Computed values

| Crystal | Symmetry | System | experimental value | Theory | Mean atomic volume [A^3/atom] |
|---|---|---|---|---|---|
| C15 TaV2 | Fd-3m | - | volume 15.29 Å³/atom (diffraction) | TPSS | 14.8 |
| B20 NiSi | P213 | -1% biaxial strain in the (001) plane | unstrained NiSi (Pnma): volume 12.15 Å³/atom (diffraction) | HSE06 | 11.1 |
| ordered Cd0.25Zn0.75Se0.5Te0.5 | Cm | +1.2% equibiaxial strain in (001) | - | PBEsol | 26.8 |
| Zn4Au2Pt3Rh3 | I4/mmm | [001] axis strained uniaxially by -0.8% | - | HSE06 | 14.5 |
| In3Al2P2Bi3 | R3m | - | - | GAM | 33.1 |
| CsRbK2I4 | P2/m | at 4 GPa | - | PBEsol | 38.4 |
| HgBeS2 | I-42d | - | - | MACE-MPA-0 (machine-learned potential) | 19.4 |
| ordered Ga0.2Sc0.4In0.4N | C2/m | - | - | PBEsol | 11.4 |
| AgHf3 | P4/mmm | - | - | HSE06 | 21.3 |
| MoIr2Cu | I4/mmm | - | - | r²SCAN-L | 14.2 |
| Sn2ZnLa | P4/nmm | - | - | PBEsol | 24.8 |
| HfMn3CuZn | R3m | - | - | vdW-DF2 | 14.1 |
| ordered GaP0.4Sb0.6 | Imm2 | - | - | PBEsol | 24.8 |
| Pt3SSe5 | P3m1 | - | - | optB88-vdW | 20.9 |
| InAu3 | Pm-3m | - | InAu3 (Pmmn): volume 17.98 Å³/atom (diffraction) | r²SCAN+rVV10 | 18.2 |
| Bi2O2Se | I4/mmm | - | volume 18.49 Å³/atom (diffraction) | r²SCAN | 18.6 |